First-principles data

When a (110)-oriented surface of PbBi in P4/mmm, no. 123 (12.2 Å thick) is calculated with DFT-PBEsol, the calculated energy gap is 0.00 eV. We ran vdW-DF-cx on a (100)-oriented surface of TiAl in P4/nmm, no. 129 (7.0 Å thick) and found that its calculated energy gap is 0.00 eV. In the lab, bulk TiAl (P4/mmm) shows a band gap of 0 eV (metallic, no gap). When a (10-10)-oriented surface of NaSrAs in P-62m, no. 189 (6.7 Å thick) is calculated with PBE0@PBE, the calculated energy gap is 1.46 eV. We ran PW91 on a film, in (100) orientation, of Cs<sub>2</sub>NF (film thickness ~7 Å, plane indexed on the ordered lattice, K replacing the outermost Cs atoms) and found that its calculated energy gap is 0.00 eV. We ran hybrid DFT (HSE06) on a (001) film of TiO2 (about 14 Å thick) and found that its calculated energy gap is 4.12 eV. When a (111)-oriented surface of LiGa<sub>3</sub> in Pm-3m, no. 221 (9.3 Å thick) is calculated with DFT-PBEsol, the calculated energy gap is 0.00 eV. We ran HSEsol on 4H-Si and found that its calculated energy gap is 1.09 eV. Experimentally, Si (cubic, Fd-3m) has a band gap of 1.12 eV (298 K). When Nb<sub>2</sub>CN in P-3m1, no. 164 is calculated with DFT-PBE, the calculated energy gap is 0.00 eV. When the (001) surface of rock-salt ScS in Fm-3m (10.3 Å film) is calculated with DFT-PBE, the calculated energy gap is 0.00 eV. Experiment gives bulk ScS (Fm-3m) a band gap of 0 eV (a metal, no gap). When costibite (CoSbS) is calculated with DFT (r2SCAN), the calculated energy gap is 0.00 eV. In the lab, CoSbS (Pbca) shows a band gap of 0.69 eV (undoped, from high-temperature resistivity, Arrhenius fit of resistivity). We ran DFT-PBE on a (110)-oriented surface of Cu<sub>2</sub>InAl<sub>3</sub> in Fmm2, no. 42 (6.5 Å thick) and found that its calculated energy gap is 0.00 eV. We ran HSE06@PBE on the (10-10) surface of wurtzite GaP in P63mc (10.1 Å film) and found that its calculated energy gap is 2.17 eV. Experiment gives GaP (wurtzite, P63mc) a band gap of 2.13 eV (nanostructure, 4 K). When an ultrathin sheet of MoPI in P6<sub>3</sub>mc, no. 186 (4L) is calculated with r²SCAN+rVV10, the calculated energy gap is 0.00 eV. When a (100)-oriented surface of LaGeSn in I-4m2, no. 119 (6.5 Å thick) is calculated with DFT-PBE, the calculated energy gap is 0.00 eV. When ZrWO<sub>5</sub> in Cc, no. 9 is calculated with DFT-PBE, the calculated energy gap is 2.25 eV. We ran revPBE on a (100)-oriented surface of IrCoSi<sub>2</sub> in P2<sub>1</sub>, no. 4 (4.6 Å thick) (remark: doubtful: the gap is so narrow that the bands may be crossed or inverted) and found that its calculated energy gap is 0.14 eV.